Computed values

crystal, space group, system, theory, result, experimental value
TaSiC2, Pm, -, DFT-LDA, volume 11.8 Å³/atom, -
Au2HgInSn, P-6m2, -, MACE-MPA-0 (machine-learned potential), volume 24.7 Å³/atom, -
Co2Si, P6_3/mmc, at a pressure of 16 GPa, r²SCAN, density of states within about 0.2 eV of the Fermi level 0.677 states/eV per atom, -
YAlO3, R-3c, -, GGA-PBE, lowest optical phonon at the zone centre (negative if imaginary) 25.33 cm⁻¹; mean electronic relative permittivity 4.238; long-wavelength refractive index (mean over directions) 2.059; birefringence (extraordinary less ordinary index) -0.047, "YAlO3 (Pnma): refractive index 1.95 (298 K, Ce-activated), size of the birefringence 0.017 (single crystal, at 589 nm); YAlO3 (orthorhombic distorted perovskite (Pbnm), Pnma): electronic permittivity 3.625 (single crystal, along b, 300 K, spectroscopic ellipsometry)"
WMoSe2Te2, P3m1, "(0001) in-plane biaxial strain of +2.25%, no out-of-plane cell relaxation", RPBE, calculated band gap 0.24 eV, -
ZrS2, -, freestanding sheet, HSEsol, ionization potential 6.96 eV, -
MgB2SnO6, R-3, -, DFT-LDA, calculated smallest direct gap 4.091 eV, -
Ti6GaBSb, P-6, -0.5% [0001] uniaxial strain, GGA-PBE, volume 16.0 Å³/atom, -
ZnPbPAs, P3m1, at the lattice parameters of ZnSnPAs, GGA-PBEsol, mean distance to the nearest neighbour 2.444 Å; mean distance from the Pb site to its 4 nearest neighbours 2.642 Å, -
Mn3Ni2AgP3, Amm2, -0.8% biaxial strain parallel to (001), DFT-LDA, calculated band gap 0.00 eV, -
MgCd4ZnTe6, Cm, +0.5% biaxial strain parallel to (001), r²SCAN, electron effective mass 0.11 m_e, -
HfSnSi2O8, P2, +1% biaxial strain parallel to (010), PET-OMAD-S (machine-learned potential), volume 11.1 Å³/atom, -
LaFePtSn2, I-4m2, -, r²SCAN, density of states within about 0.2 eV of the Fermi level 0.408 states/eV per atom; spin polarisation near the Fermi level -4.87 %; largest spin moment on one atom 2.819 μB, -
NaLiClI, R3m, at a pressure of 2 GPa, WC, calculated band gap 3.25 eV, -
Ti2CoAl, P4/mmm, -, PET-OMat-S (machine-learned potential), elastic constant C44 54.75 GPa; Poisson's ratio (Hill average) 0.356; longitudinal speed of sound in a polycrystal 5.903 km/s; transverse speed of sound in a polycrystal 2.789 km/s; elastic Debye temperature 381.1 K, -
Nb5Mo3, R32, -, PET-OMat-S (machine-learned potential), shear modulus (Hill average) 49.24 GPa; Young's modulus (Hill average) 136.5 GPa; elastic constant C11 261.1 GPa; elastic constant C12 160.0 GPa; elastic constant C13 177.4 GPa; elastic constant C33 242.2 GPa, -
NbSeTe, P-6m2, -, PBE+D3(BJ), lowest optical phonon at the zone centre (negative if imaginary) 21.71 cm⁻¹, -
IrPtO4, Cmmm, -, PW91, calculated band gap 0.00 eV, -
willemite-II Si3N4, I-43d, at 6 GPa, SevenNet-l3i5 (machine-learned potential), volume 9.5 Å³/atom, "Si3N4 (P63/m) at ambient pressure: volume 10.40 Å³/atom (295 K, diffraction)"
Co2NiCu, P-6m2, -, MACE-MPA-0 (machine-learned potential), elastic constant C44 62.53 GPa; Poisson's ratio (Hill average) 0.315; longitudinal speed of sound in a polycrystal 5.733 km/s; transverse speed of sound in a polycrystal 2.981 km/s; elastic Debye temperature 444.4 K, -
ZnGeN2, P3m1, -, GGA-PBEsol, density 5.967 g/cm³; mean distance to the nearest neighbour 1.881 Å, -
CuBr, Pa-3, at a pressure of 2 GPa, GGA-PBEsol, lowest optical phonon at the zone centre (negative if imaginary) 54.43 cm⁻¹, -
PbCdSeTe, Pmm2, -, GLLB-SC, electron effective mass 0.30 m_e, -
CuPbAlAs2, Pmmm, -, GGA-PBE, formation energy 0.18 eV/atom, -